Simulation summary

Al3O4 (C2/c) / DFT (r2SCAN) / cell volume per atom: 9.4 A^3/atom
HfZnN2 (I-42d), no spin / DFT (r2SCAN) / cell volume per atom: 13.4 A^3/atom
TaCr3S8 (P-6m2) / DFT (r2SCAN) / cell volume per atom: 18.7 A^3/atom
AgNiSr (P2_1/m) / DFT (r2SCAN) / cell volume per atom: 24.6 A^3/atom
β-SbO2, no spin / r2SCAN+rVV10 / cell volume per atom: 12.7 A^3/atom [experimental value: SbO2 (C2/c): volume = 12.66 Å³/atom (diffraction)]
Sc2BiF3 (P6_3/mmc) / r2SCAN+rVV10 / cell volume per atom: 16.8 A^3/atom
ReAg2Cl6 (P-31m) / DFT (r2SCAN) / cell volume per atom: 23.0 A^3/atom [experimental value: ReAg2Cl6 (R-3): volume = 23.19 Å³/atom (293 K, diffraction)]
SnPtIrSiSb (P2_1) / r2SCAN+rVV10 / cell volume per atom: 19.4 A^3/atom
MoNi2O6 (P-31m) / r2SCAN+U / cell volume per atom: 9.7 A^3/atom
Sn2MgCa3 (Immm), no spin / DFT (r2SCAN) / cell volume per atom: 30.0 A^3/atom
Ti2Mg2Se5 (P1) / r2SCAN+rVV10 / cell volume per atom: 20.6 A^3/atom
CoPd3 (Pm-3m) / DFT (r2SCAN) / cell volume per atom: 14.2 A^3/atom
Ga3Se4 (P2/c) / r2SCAN+rVV10 / cell volume per atom: 25.4 A^3/atom
CrY6Ge (C2/m) / DFT (r2SCAN) / cell volume per atom: 29.2 A^3/atom
CuZn2AlTe4 (I-42m) / BEEF-vdW / cell volume per atom: 29.4 A^3/atom
RuCrSbO7 (Pc) / r2SCAN+U+rVV10 / cell volume per atom: 10.6 A^3/atom
Pd5Te3 (Ama2) / r2SCAN+rVV10 / cell volume per atom: 20.4 A^3/atom
tetradymite (Bi2Te2S) (R-3m) / r2SCAN+D4 / cell volume per atom: 32.3 A^3/atom [experimental value: volume = 32.29 Å³/atom (diffraction)]
Fe2OCl4 (C2/m) / r2SCAN+U+rVV10 / cell volume per atom: 21.4 A^3/atom
ordered Cs0.4K0.2Li0.4I (C2/m) / DFT (r2SCAN) / cell volume per atom: 41.8 A^3/atom
Ga2BaGeTe5 (P-1) / DFT (r2SCAN) / cell volume per atom: 36.8 A^3/atom
MnGeBO5 (P-1) / r2SCAN+U / cell volume per atom: 9.3 A^3/atom
DyK3F6 (Fm-3m) / DFT (r2SCAN) / cell volume per atom: 19.9 A^3/atom
RbTlI2Br2 (Pnma) / hybrid DFT (HSE06) / cell volume per atom: 50.0 A^3/atom